Calculated properties

chromite (FeCr2O4) by HSE → calculated direct band gap 3.13 eV [measured: FeCr2O4 (Fddd): band gap = 2.5 eV (single crystal, 10 K, optical conductivity onset from reflectivity)]
rhombohedral germanium telluride by GGA-PBE → calculated direct band gap 0.76 eV
monoclinic samarium phosphate by r2SCANh (remark: 4f levels left out) → calculated direct band gap 7.42 eV
BaMn2P2 (space group I4/mmm) by HSE → calculated direct band gap 1.37 eV
antifluorite beryllium carbide by B3LYP → calculated direct band gap 5.61 eV
Na2CdGe2S6 (space group Cc, monoclinic) by BEEF-vdW → calculated direct band gap 2.24 eV
brownmillerite dicalcium ferrite by rVV10 → calculated direct band gap 0.25 eV
alpha-cadmium phosphide (space group P42/nmc, tetragonal), on the r2SCAN structure by mBJ → calculated direct band gap 0.84 eV [measured: band gap = 0.55 eV (tetragonal)]
Cd4As2I3 (space group Pa-3) by PBE+D3 → calculated direct band gap 1.40 eV
rhombohedral bismuth telluride, on the r2SCAN+rVV10 structure by LC-ωPBE → calculated direct band gap 4.45 eV [measured: smallest direct gap = 0.18 eV]
half-Heusler niobium iron antimonide by HSE06+D3 → calculated direct band gap 2.24 eV
BiTaO4 (space group Pnna) by HSE → calculated direct band gap 4.56 eV [measured: BiTaO4 (P-1): band gap = 3.06 eV (powder, UV-vis diffuse reflectance)]
LiN3 (space group C2/m) by HSE06+D3 → calculated direct band gap 5.56 eV
cobalt gallate (space group Imma, orthorhombic) by r2SCANh → calculated direct band gap 2.11 eV
La10OSe14 (space group I41/acd, tetragonal), on the r2SCAN+rVV10 structure by G₀W₀@HSE06 → calculated direct band gap 2.79 eV
lead tetraborate (space group Pmn21, orthorhombic) by MS2 → calculated direct band gap 5.09 eV